First-principles data

α-Ta2C (P-3m1), +1.2% shear strain between [11-20] and [1-100] by DFT (r2SCAN) (remark: without LO-TO splitting) => highest Γ-point phonon frequency 663 cm⁻¹
Ti2NbSi2 (P4/mbm), +3% uniaxial strain along [110] by hybrid DFT (HSE06) (remark: without LO-TO splitting) => highest Γ-point phonon frequency 478 cm⁻¹
CH<sub>5</sub>NO<sub>2</sub> (Pc), pressurized to 1 GPa by rVV10 (remark: without LO-TO splitting) => highest Γ-point phonon frequency 3152 cm⁻¹
Sn<sub>2</sub>Cu<sub>2</sub>Co (P-6m2) by hybrid DFT (HSE06) (remark: without LO-TO splitting) => highest Γ-point phonon frequency 254 cm⁻¹
Cs2K2Mg4SbP3 (I4mm) by hybrid DFT (HSE06) (remark: without LO-TO splitting) => highest Γ-point phonon frequency 339 cm⁻¹
AlAuO<sub>2</sub> (Pna2<sub>1</sub>) by DFT (r2SCAN) (remark: without LO-TO splitting) => highest Γ-point phonon frequency 843 cm⁻¹
high-pressure δ-divanadium pentoxide by DFT (r2SCAN) (remark: without LO-TO splitting) => highest Γ-point phonon frequency 966 cm⁻¹; vs expt.: V2O5 (Pmmn): highest zone-centre phonon 992 cm⁻¹ (Raman spectroscopy)
RbF<sub>2</sub> (I4/mmm), +2% uniaxial deformation along [100] by hybrid DFT (HSE06) (remark: without LO-TO splitting) => highest Γ-point phonon frequency 430 cm⁻¹
GaAl4P5 (I-4) by DFT-PBEsol (remark: without LO-TO splitting) => highest Γ-point phonon frequency 436 cm⁻¹
Cu<sub>2</sub>BaSrAs<sub>2</sub> (P-3m1) by DFT (r2SCAN) (remark: without LO-TO splitting) => highest Γ-point phonon frequency 186 cm⁻¹
In<sub>2</sub>Hf<sub>2</sub>N (R-3m), pressurized to 12 GPa by PET-OMAD-S (machine-learned potential) (remark: without LO-TO splitting) => highest Γ-point phonon frequency 570 cm⁻¹
CaMgPH (R-3m) by SevenNet-l3i5 (machine-learned potential) (remark: without LO-TO splitting) => highest Γ-point phonon frequency 1091 cm⁻¹